Within PBEsol, AgHgTeI (Pmma, #51) is found to have an energy of formation of -0.23 eV per atom. The (11-20) surface of CuAgInSn (P3m1) (8.5 Å film) was studied in PBEsol, where its calculated band gap equals 0.00 eV. Within PBE, hcp nickel (P6_3/mmc, #194) is found to have a density of states within about 0.2 eV of the Fermi level of 2.075 states/eV per atom, a mean Fermi velocity of 2.069 10⁵ m/s, a spin polarisation near the Fermi level of -83.81 % and a largest spin moment on one atom of 0.653 μB. When Ni (Fm-3m) is measured, the ordered moment is 0.6 μB (for Ni, reduced to saturation at 0 K). A copper dopant on a nickel site in rammelsbergite (nickel diarsenide) (Pnnm, #58) (on 1 of 8 sublattice sites) was studied in r2SCAN, where its substitution energy equals 1.22 eV. Zr2NbMoC4 (C2/m, #12) was studied in MACE-MPA-0 (machine-learned potential), where its energy of formation equals -0.60 eV per atom. ordered Ba0.5Sr0.5Te2O6 (Amm2, #38) was studied in MACE-MPA-0 (machine-learned potential), where its highest zone-centre vibration of the computed cell equals 767.6 cm⁻¹. A 2D sheet of cadmium(II) iodide (R-3m, #166) (N = 3 layers) was studied in r2SCAN+rVV10, where its ionization potential equals 6.58 eV. molybdenum diboride (P6_3/mmc, #194) was studied in LDA, where its density of states within about 0.2 eV of the Fermi level equals 0.200 states/eV per atom. Within PBE+D3(BJ), a 2D sheet of CaMg2I6 (C2/m, #12) (1 layer thick) is found to have a mean distance to the nearest neighbour of 2.949 Å, a height between the outermost atoms of 3.575 Å, a lattice constant a of 4.218 Å and a lattice constant b of 22.10 Å. LaIrSi3(100) (I4mm, #107) (8.5-Å-thick slab) was studied in r2SCAN+rVV10, where its work function equals 4.15 eV. InGaAlN3 (P3m1) was studied in PET-OMAD-S (machine-learned potential), where its lowest optical phonon at the zone centre (negative if imaginary) equals 86.63 cm⁻¹. Ba5Ta2Nb2O15 (P-3m1) was studied in SevenNet-l3i5+D3(BJ) (machine-learned potential), where its shear modulus (Hill average) equals 57.62 GPa, its Young's modulus (Hill average) equals 148.6 GPa, its elastic constant C11 equals 221.4 GPa, its elastic constant C12 equals 77.02 GPa, its elastic constant C13 equals 71.42 GPa and its elastic constant C33 equals 181.8 GPa. Within PBEsol, BaNbSbO6 (P312) (remark: doubtful: the cell and its end members may not have kept one structure) is found to have an energy of mixing from BaSb2O6 and BaNb2O6 in the P-31m structure of 47.07 meV/atom. Within PBE, a tin dopant on an antimony site in ilmenite potassium metaantimonate (on 1 of 8 sublattice sites) is found to have a calculated widest gap near the Fermi level of 2.512 eV and a calculated gap between filled and empty levels of 0.000 eV. Within HSE06, PTO (Cmm2, #35) (ε_biaxial = +1%, strain plane (110)) is found to have a calculated widest gap near the Fermi level of 3.232 eV and a calculated gap between filled and empty levels of 3.232 eV. A neutral hydrogen interstitial defect in Ba2SbVO6 (P4/mmm, #123) (30-atom supercell) was studied in PBE, where its largest shift of a host atom equals 0.386 Å. ordered Ge1.5Si1.5N4 (R-3m, #166) was studied in PBE, where its energy of formation equals -0.32 eV per atom. Within r2SCAN, YTiSi(100) (P4/nmm, #129) (6.1-Å-thick slab) is found to have a density of states within about 0.2 eV of the Fermi level of 0.716 states/eV per atom, a spin polarisation near the Fermi level of -5.67 % and a largest spin moment on one atom of 0.938 μB. Within PBEsol, F substituting for O (site 3 of 4) in Re2MoO9 (Cmmm) (11.1% F) (remark: doubtful) is found to have a density of states within about 0.4 eV of the Fermi level of 0.387 states/eV per atom. Pb3ZrTi2O9 (Pmm2, #25) was studied in HSE06, where its calculated widest gap near the Fermi level equals 3.520 eV and its calculated gap between filled and empty levels equals 3.520 eV. Within HSE06@PBE, RbReN2F2 (C2/c, #15) is found to have a calculated band gap of 2.10 eV. Within PBEsol, a magnesium dopant on an indium site in pyrochlore indium germanate (on 1 of 8 sublattice sites) is found to have a net spin moment of the cell of 0.997 μB and a largest spin moment on one atom of 0.070 μB. A sheet of GaGeTe (R-3m) (2 layers) was studied in PBE+D3(BJ), where its ionization potential equals 4.66 eV. Within HSE06, a (10-10) thin film of cadmium selenide (roughly 11 angstroms thick) is found to have a calculated smallest direct gap of 2.077 eV.